Volume: calculated and measured

### (NH4)2In2B2P4O16(OH)2 (P-1)
| source | value | notes |
|---|---|---|
| r²SCAN | 9.85 Å³/atom | calculated |
| expt. | 9.77 Å³/atom | 293 K, diffraction |

### C6H11NO3S (C2)
| source | value | notes |
|---|---|---|
| r²SCAN+rVV10 | 9.23 Å³/atom | calculated |
| expt. | 9.61 Å³/atom | 98 K, diffraction |

### cubic double perovskite Ba2MgWO6
| source | value | notes |
|---|---|---|
| DFT-LDA | 12.78 Å³/atom | calculated |
| LAK | 13.63 Å³/atom | calculated |
| SCAN | 13.24 Å³/atom | calculated |
| HSE | 13.29 Å³/atom | calculated |
| vdW-DF-cx | 13.23 Å³/atom | calculated |
| RPBE | 14.09 Å³/atom | calculated |
| GGA-PBE | 13.66 Å³/atom | calculated |
| vdW-DF2 | 14.3 Å³/atom | calculated |
| expt. | 13.32 Å³/atom | diffraction |

### C2H4N8O2Zn (C2/c)
| source | value | notes |
|---|---|---|
| r²SCAN+rVV10 | 9.71 Å³/atom | calculated |
| expt. | 10.14 Å³/atom | 153 K, diffraction |

### C4H7O2N (P21)
| source | value | notes |
|---|---|---|
| r²SCAN+rVV10 | 8.14 Å³/atom | calculated |
| expt. | 8.71 Å³/atom | 295 K, diffraction |

### LiFeAs (P4/nmm)
| source | value | notes |
|---|---|---|
| r²SCAN | 15.74 Å³/atom | calculated |
| GGA-PBE | 14.62 Å³/atom | calculated |
| GGA-PBEsol | 14.1 Å³/atom | calculated |
| r²SCAN+rVV10 | 15.47 Å³/atom | calculated |
| SevenNet-l3i5 (machine-learned potential) | 15.11 Å³/atom | calculated |
| MACE-MPA-0 (machine-learned potential) | 14.35 Å³/atom | calculated |
| PET-OMat-S (machine-learned potential) | 14.48 Å³/atom | calculated |
| expt. | 14.94 Å³/atom | 100 K, diffraction |

### NaZnHP2O7 (P-1)
| source | value | notes |
|---|---|---|
| SevenNet-l3i5 (machine-learned potential) | 11.31 Å³/atom | calculated |
| GGA-PBE | 11.32 Å³/atom | calculated |
| MACE-MPA-0 (machine-learned potential) | 11.36 Å³/atom | calculated |
| r²SCAN | 10.74 Å³/atom | calculated |
| expt. | 10.75 Å³/atom | diffraction |

### Hg2P2O7·2H2O (P-1)
| source | value | notes |
|---|---|---|
| r²SCAN | 11.18 Å³/atom | calculated |
| the RPA on the volume (on r²SCAN's orbitals) | 11.11 Å³/atom | calculated |
| r²SCAN+rVV10 | 10.84 Å³/atom | calculated |
| expt. | 11.19 Å³/atom | diffraction |